{"compound": "MgZr4N5", "space_group": "I4/m", "method": "r²SCAN", "volume [Å³ per atom]": 12}
{"compound": "cubic double perovskite Ba₂CaReO₆", "system": "La atom occupying a Ba lattice site (LaBa), 1 in 8", "method": "HSE06", "density of states within about 0.4 eV of the Fermi level [states/eV per atom]": 0.329}
{"compound": "orthorhombic RbKAgP", "space_group": "Amm2, no. 38", "method": "DD-RSH-CAM", "calculated widest gap near the Fermi level [eV]": 2.221, "calculated gap between filled and empty levels [eV]": 2.221}
{"compound": "monoclinic FeCoAs₄", "space_group": "P2/m, no. 10", "method": "r²SCAN", "spin polarisation near the Fermi level [%]": 11.14, "largest spin moment on one atom [μB]": 0.645}
{"compound": "rhombohedral lithium niobate", "space_group": "R3c, no. 161", "system": "Bi atom occupying a Li lattice site (BiLi), 1 in 8", "measured": "undoped LiNbO3 (ferroelectric, congruent, R3c): optical gap = 3.94 eV (UV-VIS absorption)", "method": "PBEsol0", "remark": "doubtful: the moment doesn't fit the electron count, so bands are partly filled on this k-mesh", "calculated widest gap near the Fermi level [eV]": 3.344, "calculated gap between filled and empty levels [eV]": 0.000, "net spin moment of the cell [μB]": 0.750, "largest spin moment on one atom [μB]": 0.169}
{"compound": "monoclinic ordered Mg₀.₂₅Cd₀.₇₅S₀.₅Te₀.₅", "space_group": "Cm, no. 8", "method": "PET-MAD-S 1.6+D3(BJ) (machine-learned potential)", "bulk modulus [GPa]": 48}
{"compound": "(010) monoclinic NaBi₂NbO₆ surface", "space_group": "P2₁/c, no. 14", "system": "6.0 Å film", "method": "r²SCAN+D3(BJ)-ATM", "ionization energy [eV]": 6.2}
{"compound": "trigonal La₃Rh₂In₃", "space_group": "P31m, no. 157", "method": "rev-vdW-DF2", "density of states within about 0.4 eV of the Fermi level [states/eV per atom]": 0.737}
{"compound": "tetragonal NaGaGeO₄", "space_group": "I4̄, no. 82", "system": "neutral F interstitial defect (Fᵢ), 35-atom cell, from the pure elements", "method": "PBEsol+D3", "remark": "doubtful: it includes the strain energy of another functional's geometry", "formation energy [eV]": -0.3}
{"compound": "Nb10Si6C", "space_group": "P-31m", "system": "neutral Si-on-Nb antisite (site 1 of 3), 34-atom cell", "method": "HSE12", "density of states within about 0.4 eV of the Fermi level [states/eV per atom]": 0.332}
{"compound": "(010) orthorhombic Cd₃S₂Se surface", "space_group": "Fdd2, no. 43", "system": "18.8 Å film", "method": "HSE12", "calculated smallest direct gap [eV]": 2.452}
{"compound": "Ge2N2S", "space_group": "Cmc21", "method": "HSE06+BSE", "refractive index at 589 nm with excitons": 2.401}
{"compound": "hexagonal Sc₃Pd₂Al₃Ga", "space_group": "P6̄, no. 174", "method": "GGA-PBEsol", "volume [Å³ per atom]": 17}
{"compound": "TiNiSi", "space_group": "P-62m", "system": "(10-10) surface, 5.2 Å film", "method": "r²SCAN", "surface energy [J/m²]": 2.8}
{"compound": "(100) tetragonal HgZn₂Te₃ surface", "space_group": "I4̄m2, no. 119", "system": "6.6 Å film", "method": "GGA-PBEsol", "electron affinity [eV]": 3.8}
{"compound": "(110) tetragonal CaLa₄Y surface", "space_group": "P4/mmm, no. 123", "system": "10.4 Å film", "method": "r²SCAN+SOC", "remark": "doubtful: it includes the strain energy of another functional's geometry", "surface energy [J/m²]": 0.8}
{"compound": "hexagonal Ti₄GaC₂Se", "space_group": "P6̄m2, no. 187", "system": "Nb atom occupying a Ti lattice site (NbTi) (site 2 of 2), 1 in 16", "method": "MACE-MPA-0 (machine-learned potential)", "substitution energy [eV]": 0.4}
{"compound": "(010) monoclinic ZrCoSi surface", "space_group": "P2₁/m, no. 11", "system": "3.8 Å film", "method": "GGA-PBEsol", "remark": "doubtful", "work function [eV]": 3.3}
{"compound": "triclinic ScAu₃O₆", "space_group": "P1̄, no. 2", "system": "Pb atom occupying an Au lattice site (PbAu) (site 2 of 3), 4.76% Pb", "method": "r²SCAN", "lattice constant a [Å]": 4.373, "lattice constant b [Å]": 5.836, "lattice constant c [Å]": 5.769, "mean distance from the doped site to its 4 nearest neighbours [Å]": 2.206, "change in volume per atom [%]": 1.001}
{"compound": "(010) orthorhombic VW₄Si₁₀ surface", "space_group": "Fmmm, no. 69", "system": "7.8 Å film", "method": "HISS", "work function [eV]": 4.7}
{"compound": "cubic cesium hexachlorocerate(IV)", "space_group": "Fm3̄m, no. 225", "system": "(111) slab, 6.1 Å film", "method": "r²SCAN", "calculated smallest direct gap [eV]": 2.038}
{"compound": "(100) monoclinic LiVF₆ surface", "space_group": "C2/m, no. 12", "system": "11.3 Å film", "method": "EV93", "ionization energy [eV]": 9.3}
{"compound": "Ba2AgZn3Sb4", "space_group": "C222", "method": "v2-sregTM", "density of states within about 0.4 eV of the Fermi level [states/eV per atom]": 0.239}
{"compound": "MgNi6In5", "space_group": "C2/m", "method": "HSE06", "remark": "doubtful: it includes the strain energy of another functional's geometry", "formation energy [eV per atom]": -0.2}